Simulation summary

Formula & Space group & System & Theory & Mean atomic volume [Å3/atom] & lab value \\
\hline
Cr3P2 & P4/mbm & - & DFT-PBEsol & 11.5 & - \\
orthorhombic TaCoNi & #63 & - & DFT-HSE06 & 12.7 & - \\
CH7P7O4 & Pc & +1% biaxial strain in the (100) plane & rVV10 & 14.9 & - \\
stannite Cu₂ZnGeSe₄ & - & +2% biaxial strain parallel to (100) & OFR2 & 21.7 & unstrained Cu2ZnGeSe4 (I-42m): volume 21.73 Å³/atom (diffraction) \\
tetragonal ordered GaP₀.₅As₀.₅ & #115 & - & DFT-r2SCAN & 21.4 & - \\
tetragonal K₂LiScBr₆ & #87 & +0.75% biaxial strain parallel to (001) & DFT-PBEsol & 28.8 & - \\
orthorhombic Ru₄Cu₃Ag₂ & #44 & - & DFT-PBEsol & 13.4 & - \\
orthorhombic Sr₂Fe₃O₅ & #71 & - & DFT-PBEsol & 12.2 & - \\
orthorhombic CoPd₃ & #65 & - & PET-OMat-S (machine-learned potential) & 14.4 & - \\
orthorhombic CClF₃ & #36 & external pressure of 2 GPa & MACE-MPA-0+D3(BJ) (machine-learned potential) & 14.4 & - \\
monoclinic Ca₃Zn₂As₄ & #12 & - & SOGGA & 21.3 & - \\
monoclinic Ir₄In₃Pb₃ & #10 & - & DFT (LDA) & 20.3 & - \\
tetragonal La₅AgS₈ & #82 & -0.8% biaxial strain parallel to (100) & DFT-PBEsol & 22.4 & - \\
hexagonal CsTaBr₃ & #194 & - & PET-MAD-S 1.6 (machine-learned potential) & 31.3 & - \\
Zr2AuGa3 & R-3m & - & DFT-PBEsol & 17.1 & - \\
monoclinic ordered TaZrS₃Te₀.₅Se₀.₅ & #8 & - & DFT-HSE06 & 24.8 & - \\